Calculated properties

crystal  space group  system  theory  remark  mean atomic volume [Å^3/atom]  measured
GaSe  C2/m  -  MACE-MPA-0+D3(BJ) (machine-learned potential)  doubtful: it relaxed to a cell whose proportions differ from the given one's by over 8%  26.2  GaSe (P63/mmc): volume = 24.13 Å³/atom (diffraction)
chalcopyrite silver indium telluride  -  uniaxial strain ∥ [110]: +1.5%  r2SCAN+rVV10  -  33.6  unstrained AgInTe2 (I-42d): volume = 33.02 Å³/atom (diffraction)
PdNi2Ga  P4/mmm  +1.6% biaxial strain in the (110) plane  r2SCAN  -  12.6  -
monoclinic Ag₂Na₃H₅  #12  -  r2SCAN  doubtful: two programs disagree under PBEsol  16.7  -